Calculated properties

* CoMn2Ni (space group Pmmm, no. 47), -1.5% biaxial strain in the (001) plane: DFT-PBEsol volume per atom 10.4 Å³ per atom
* NbSi4Ti2Zr (space group Pm, no. 6): DFT-PBEsol ⟨d⟩ from the Nb site to its 7 NNs 2.650 Å
* HfTiO4 (space group Pmmn), at 15 GPa: DFT-PBE average electron effective mass 0.93 m_0
* O3ScY (space group P3m1, no. 156): DFT (LDA) harmonic mean of the directional hole effective masses 0.888 m_0
* Co3PtSi4 (space group R3, no. 146): SevenNet-l3i5 (machine-learned potential) polycrystalline shear modulus in the Voigt-Reuss-Hill approximation 48.30 GPa, Young's modulus E in the Hill approximation 135.3 GPa, elastic constant C11 303.2 GPa, elastic constant C12 189.8 GPa, elastic constant C13 189.0 GPa, elastic constant C33 311.7 GPa
* ScSiGeNbO8 (space group I-4m2): DFT-HSE06 calculated minimum vertical band gap 4.951 eV
* rutile HfO2 (space group P42/mnm), +1% uniaxial strain along [110]: DFT-PBE harmonic mean of the directional hole effective masses 2.185 m_0
* AsGa2P (space group Pmn21, no. 31), +1% biaxial strain in the (001) plane: MACE-MPA-0 (machine-learned potential) lowest zone-center optical phonon frequency (negative if imaginary) 76.10 1/cm
* HfN3Nb2 (space group P2/m, no. 10), at 15 GPa: DFT-r2SCAN d_max from Hf to its first coordination shell 2.204 Å, ΔV/V -4.370 %
* CMgSeSn (space group R3m, no. 160): MACE-MPA-0 (machine-learned potential) E_f 0.28 eV per atom
* FISr (space group P63/mmc, no. 194): revPBE (remark: without LO-TO splitting) highest Γ-point phonon frequency 238 1/cm
* CoMn (space group P4/mmm, no. 123), -3% biaxial strain in the (110) plane, other dimensions held: MEAM (force field) strain energy 26.19 meV atom⁻¹, mean biaxial stress (tension positive) -13.18 GPa
* CdI2-type Br2Mg: PBE+D3(BJ) (remark: without LO-TO splitting) highest Γ-point phonon frequency 303 1/cm
* rutile (O2Ti): GFN1-xTB (tight binding) lowest zone-center optical phonon frequency (negative if imaginary) -173.8 1/cm
* C5Si4Ta (space group P3m1, no. 156): PET-MAD-S 1.6 (machine-learned potential) (remark: without LO-TO splitting) highest Γ-point phonon frequency 877 1/cm
* tetragonal BaTiO3 (space group P4mm), +1% biaxial strain in the (001) plane: PET-OMAD-S (machine-learned potential) volume per atom 12.8 Å³ per atom [experimental value: unstrained BaTiO3 (P4mm): volume = 12.81 Å³/atom (298 K, diffraction)]
* θ-NTa, +2.4% biaxial strain in the (0001) plane, other dimensions held: DFT-PBEsol (remark: without LO-TO splitting) highest Γ-point phonon frequency 509 1/cm
* PtS4Sn, sheet, +1.2% biaxial strain in its plane: HSE06@PBE calculated E_gap 2.16 eV
* FeKSe2 (space group C2/c, no. 15), +1% biaxial strain in the (001) plane: DFT-PBEsol magnetic moment 0.00 μ_B/atom
* Sb (space group P4/mmm): DFT-PBE volume per atom 30.1 Å³ per atom [experimental value: Sb (R-3m): volume = 30.21 Å³/atom (299 K, diffraction)]
* AlMn3 (space group I4/mmm, no. 139), on the lattice of Mn3Ga: DFT-PBE electronic DOS in a window of about ±0.2 eV centered on the Fermi energy 0.943 states/eV per atom, Fermi-surface average of vF 2.612 10⁵ m/s, spin polarization near the Fermi level -49.67 %, highest spin magnetic moment among all atomic sites 2.535 μB
* As3Ga7Sb4 (space group Cm, no. 8): DFT-PBEsol volume per atom 25.9 Å³ per atom
* CNTaZr (space group P4/mmm, no. 123): MACE-MPA-0 (machine-learned potential) bulk elastic modulus 321 GPa
* AuITe2 (space group Pmma, no. 51), +1.5% uniaxial strain along [001], other dimensions held: DFT-r2SCAN ⟨dNN⟩ 2.897 Å, shortest Au nearest-neighbour distance 2.717 Å, d_max from Au to its first coordination shell 2.717 Å
* GeN2OSi (space group Cc, no. 9), +1.5% biaxial strain in the (001) plane, other dimensions held: DFT-PBEsol calculated minimum vertical band gap 3.558 eV
* Al2InSb3 (space group P1, no. 1), +1.5% uniaxial strain along [001]: r²SCAN+D3(BJ)-ATM (remark: doubtful) average electron effective mass 0.18 m_0
* NbP (space group P-6m2, no. 187), -2.25% biaxial strain in the (10-10) plane: SCAN volume per atom 15.5 Å³ per atom
* DyFe4Ni6Tm (space group Pmmm, no. 47): DFT-PBE lattice parameter along the a axis 4.025 Å, unit-cell edge length b 4.780 Å, unit cell dimension c 8.650 Å
* Fe5Ni4Pt (space group P4/mmm, no. 123), +5.4% shear strain between [100] and [001]: DFT (LDA) electronic DOS in a window of about ±0.2 eV centered on the Fermi energy 0.768 states/eV per atom, spin polarization near the Fermi level -34.11 %, highest spin magnetic moment among all atomic sites 2.513 μB
* Au2In3Sb (space group R3m, no. 160): r²SCAN+D3(BJ) electronic DOS in a window of about ±0.2 eV centered on the Fermi energy 0.338 states/eV per atom
* Al9Co2Eu (space group P6/mmm, no. 191): DFT-PBE calculated E_gap 0.00 eV
* chalcopyrite AgInSe2: DFT-PBEsol volume per atom 27.3 Å³ per atom [experimental value: volume = 27.00 Å³/atom (diffraction)]